Within RPBE, Al2SiO5 [Cmcm] (remark: doubtful: it includes the strain energy of another functional's geometry) is found to have an energy relative to the P-1 structure of 89.98 meV/atom. Within SCAN, PdNi5Al6 [C2/m] (ε_biax = +1.5% in the (010) plane) is found to have a density of states within about 0.4 eV of the Fermi level of 0.400 states/eV per atom. antifluorite dipotassium selenide [Fm-3m] was studied in PBEsol0, where its theoretical band gap equals 3.58 eV. In the lab, RuSi (cubic) shows a density of 8.246 g/cm³. RuSi (ruthenium monosilicide) [F-43m] was studied in DFT (PBE), where its density equals 5.713 g/cm³, its mean distance to the nearest neighbour equals 2.301 Å, its lattice constant a equals 5.315 Å and its shortest distance from Ru to another atom equals 2.301 Å. HfW [R-3m] was studied in DFT (r2SCAN), where its theoretical band gap equals 0.00 eV. In experiments on unstrained MgO (Fm-3m), the band gap is 7.8 eV (direct). Within HSE06@PBE, MgO [Fm-3m] (+2.4% biaxial strain in the (001) plane, other dimensions held) is found to have a theoretical smallest direct gap of 5.999 eV. Within DFT (r2SCAN), NaMnW2O8 [P2/c] is found to have a largest spin moment on one atom of 3.730 μB. In experiments on unstrained Mn3PtN (Pm-3m), the volume is 12.53 Å³/atom (diffraction). Mn3PtN [R-3m] (ε_biax = +2% in the (10-10) plane) was studied in DFT (PBEsol), where its volume equals 11.1 Å³ per atom. Within DFT (PBEsol), CsCu2Br3 [Cmcm] (under 2 GPa pressure) is found to have a longest distance from Cu to its first shell of neighbours of 2.758 Å and a change in volume of -12.16 %. Within PBE+D3(BJ), Ba3Sn2 [P43212] (-1.5% uniaxial strain along [001]) is found to have a hole mass (harmonic mean over directions) of 0.838 m_e. Within MACE-MPA-0 (machine-learned potential), Au3TaS2Te2 [Cmm2] is found to have a lowest optical phonon at the zone centre (negative if imaginary) of 15.25 cm⁻¹. Within PET-MAD-S 1.6 (machine-learned potential), Sr2TlAsI2 [P-6m2] (ε_biax = +2.25% in the (0001) plane) is found to have a volume of 38.9 Å³ per atom. Within mBJ, Mg3Cd5O8 [Pm] is found to have an electron effective mass of 0.40 electron masses. InCu7O4 [P2/m] (ε_biax = +3% in the (100) plane) was studied in MACE-MPA-0 (machine-learned potential), where its energy relative to the unstrained cell equals 4.169 meV/atom and its mean in-plane stress, positive in tension equals 1.554 GPa. Within rVV10, FeCoPtNi [Pmmm] (-0.75% biaxial strain in the (001) plane) is found to have a density of states within about 0.2 eV of the Fermi level of 0.654 states/eV per atom, a mean Fermi velocity of 3.613 10⁵ m/s, a spin polarisation near the Fermi level of -42.68 % and a largest spin moment on one atom of 2.849 μB. SnPb3Se3Te [Pm] was studied in PET-OMAD-S (machine-learned potential) (remark: doubtful: it includes the strain energy of another functional's geometry), where its formation energy equals -0.44 eV per atom.